{"formula": "vacancy-ordered double perovskite RuK₂Br₆", "case": "Cl_Br defect, 1 in 24", "xc": "r2SCAN", "spin polarisation near the Fermi level [%]": -95.34, "net spin moment of the cell [μB]": 8, "largest spin moment on one atom [μB]": 1.514}
{"formula": "Al₂Co₉V", "sg": "P4/mmm, tetragonal", "xc": "PBEsol", "remark": "doubtful: the cells may be in different spin or electronic states, so their differences needn't come from the stated change", "spin polarisation near the Fermi level [%]": -38.57}
{"formula": "GaZnFe₄", "sg": "C2/m, monoclinic", "case": "(110) face, 14.0 Å film", "xc": "HISS", "remark": "doubtful", "spin polarisation near the Fermi level [%]": -3.88}
{"formula": "B2 ZnEr", "case": "(110) face, 7.4 Å film", "xc": "PBEsol", "spin polarisation near the Fermi level [%]": -73.98, "largest spin moment on one atom [μB]": 2.463}
{"formula": "C15 Pt₂Er", "case": "Zr_Er defect, 1 in 8", "xc": "PBEsol", "remark": "not the ground state", "spin polarisation near the Fermi level [%]": -68.67, "largest spin moment on one atom [μB]": 2.525}
{"formula": "Ti6Ga2C", "sg": "Fm-3m", "case": "(111) surface, 14.0 Å film", "xc": "PBEsol", "remark": "doubtful", "spin polarisation near the Fermi level [%]": 7.52}
{"formula": "G-phase Al₁₂Mn", "case": "Cr_Al defect, 1 in 24", "xc": "HSE06", "spin polarisation near the Fermi level [%]": -13.71, "largest spin moment on one atom [μB]": 3.790}
{"formula": "Ga₄Co₂Zr₃", "sg": "P6̄, hexagonal", "case": "neutral Co_Ga defect (12-fold site), 27-atom cell", "xc": "r²SCAN+rVV10", "remark": "doubtful", "spin polarisation near the Fermi level [%]": -8.93, "net spin moment of the cell [μB]": 2.807, "largest spin moment on one atom [μB]": 1.945}
{"formula": "Al₅Co", "sg": "P3̄m1, trigonal", "case": "(112̄0) face, 8.4 Å film", "xc": "v2-sregTM", "spin polarisation near the Fermi level [%]": -16.84, "largest spin moment on one atom [μB]": 1.197}
{"formula": "Mn4Co3Ni", "sg": "I4/mmm", "case": "(100) surface, 4.0 Å film", "xc": "HSE12", "remark": "doubtful", "spin polarisation near the Fermi level [%]": 32.90}
{"formula": "CsCuCoS2", "sg": "I-4m2", "case": "(100) surface, 5.7 Å film", "xc": "PBEsol", "remark": "doubtful", "spin polarisation near the Fermi level [%]": -12.60}
{"formula": "MoSrF₆", "sg": "R3̄, rhombohedral", "xc": "PBEsol", "spin polarisation near the Fermi level [%]": 100, "shear modulus (Hill average) [GPa]": 17.67, "Young's modulus (Hill average) [GPa]": 46.45, "elastic constant C11 [GPa]": 66.26, "elastic constant C12 [GPa]": 19.01, "elastic constant C13 [GPa]": 38.58}
{"formula": "Nb₂Cu₃O₈", "sg": "P1̄, triclinic", "experiment": "ordered moment = 0.69 μB (triclinic, polar helicoidal magnetic phase, powder, for Cu, 1.6 K)", "xc": "PBEsol", "remark": "not the ground state; doubtful: the moment doesn't fit the electron count, so bands are partly filled on this k-mesh", "spin polarisation near the Fermi level [%]": -8.53, "largest spin moment on one atom [μB]": 0.541}
{"formula": "ordered Hf₂.₅Zr₀.₅Co₂", "sg": "P4/mmm, tetragonal", "case": "(110) face, 8.9 Å film", "xc": "r2SCAN", "remark": "doubtful", "spin polarisation near the Fermi level [%]": 2.67}
{"formula": "NiLaO₃", "sg": "R3̄c, rhombohedral", "xc": "HSE06", "spin polarisation near the Fermi level [%]": 100}
{"formula": "OsRb₂F₆", "sg": "Fm3̄m, cubic", "case": "neutral V_F defect, 36-atom cell", "xc": "r2SCAN", "spin polarisation near the Fermi level [%]": -99.97, "net spin moment of the cell [μB]": 9, "largest spin moment on one atom [μB]": 1.678}
{"formula": "PtScRa₂O₆", "sg": "Fm3̄m, cubic", "case": "Ni_Pt defect, 1 in 4", "xc": "HSE06", "spin polarisation near the Fermi level [%]": -86.07, "net spin moment of the cell [μB]": 4, "largest spin moment on one atom [μB]": 0.446}
{"formula": "NiPt₂CoFe₆", "sg": "P4mm, tetragonal", "case": "(110) face, 5.8 Å film", "xc": "HSE06", "remark": "doubtful", "spin polarisation near the Fermi level [%]": -1.78}
{"formula": "HfPd3", "sg": "Pm-3m", "case": "Ti substituting for Hf, 1 in 8", "xc": "PBEsol", "remark": "doubtful", "spin polarisation near the Fermi level [%]": 22.71, "net spin moment of the cell [μB]": 0.727, "largest spin moment on one atom [μB]": 0.514}
{"formula": "InNi₂U₂", "sg": "P4/mbm, tetragonal", "case": "Al_In defect, 1 in 6", "xc": "BEEF-vdW", "remark": "doubtful: the average over energy may be far from the value at the Fermi level itself, and can even change the other way", "spin polarisation near the Fermi level [%]": 61.01}
{"formula": "InNi₂CoSb", "sg": "P6̄m2, hexagonal", "case": "Sn_In defect, 1 in 6", "xc": "HSE06", "spin polarisation near the Fermi level [%]": -29.34, "largest spin moment on one atom [μB]": 1.557}
{"formula": "φ-In₂Ag", "sg": "I4/mcm, tetragonal", "case": "Mo_In defect, 1 in 16", "xc": "r2SCAN", "spin polarisation near the Fermi level [%]": -3.57}
{"formula": "CuPd₇", "sg": "Fm3̄m, cubic", "case": "Fe_Cu defect, 1 in 4", "xc": "r2SCAN", "spin polarisation near the Fermi level [%]": -34.50, "largest spin moment on one atom [μB]": 3.673}
{"formula": "PtPd9Zn2", "sg": "P4/mmm", "case": "Ni substituting for Pd (site 1 of 4), 1 in 36", "xc": "r2SCAN", "remark": "doubtful", "spin polarisation near the Fermi level [%]": -17.69, "net spin moment of the cell [μB]": 8.284}